Computed values

| crystal | symmetry | system | measured | theory | remark | result |
|---|---|---|---|---|---|---|
| Zn₅MgO₆ | P3̄m1 | - | - | B3LYP | - | calculated E_g (direct) 3.531 eV |
| In₂GaNaF₆ | R3̄m | - | - | r2SCAN+SOC | - | CBM effective mass 0.47 m_e |
| Pd2InAl | P4/mmm | - | - | SevenNet-l3i5 (machine-learned potential) | without LO-TO splitting | top zone-centre optical mode 279 1/cm |
| W₇Ta | P4/mmm | - | - | MS2 | doubtful: it includes the strain energy of another functional's geometry | heat of formation -0.05 eV per atom |
| Zn2Mg2SeTe3 | R3m | +1% uniaxial strain along [11-20] | - | AM05 | - | cell volume per atom 29.3 Å³ per atom |
| sodium tetrafluoroaurate | I4/mcm | - | volume 13.90 Å³/atom (diffraction) | GGA-PBEsol | - | cell volume per atom 14.0 Å³ per atom |
| FrOsF6 | R-3m | +2% biaxial strain in the (10-10) plane | - | r²SCAN | - | maximum spin magnetic moment on a single atom 1.677 Bohr magnetons; elastic strain energy 1.364 meV per atom; avg. in-plane stress (+ = tension) 0.549 GPa |
| hafnium trisulfide | P2₁/m | uniaxial [010] strain of -4.5%, laterally clamped | unstrained HfS3 (monoclinic P2_1/m, P21/m): band gap 2.45 eV (single crystal, UV-VIS absorption) | DD-PBE0 | - | calculated VBM–CBM gap 1.26 eV |
| WMo₅ | P4/mmm | - | - | r2SCAN+SOC | - | cell volume per atom 15.7 Å³ per atom |
| LiAgPb2Cl6 | R3 | - | - | GGA-PBEsol | - | cell volume per atom 25.6 Å³ per atom |
| ordered ScAl₀.₅In₀.₅ | Fm3̄m | - | - | GGA-PBEsol | - | second-order elastic constant C44 76.07 GPa; Poisson's ratio (Voigt–Reuss–Hill average) 0.333 |
| InGa4N5 | R3m | - | - | GGA-PBEsol | doubtful | average electronic part of the relative permittivity 6.908; n_∞ (orientational average) 2.628 |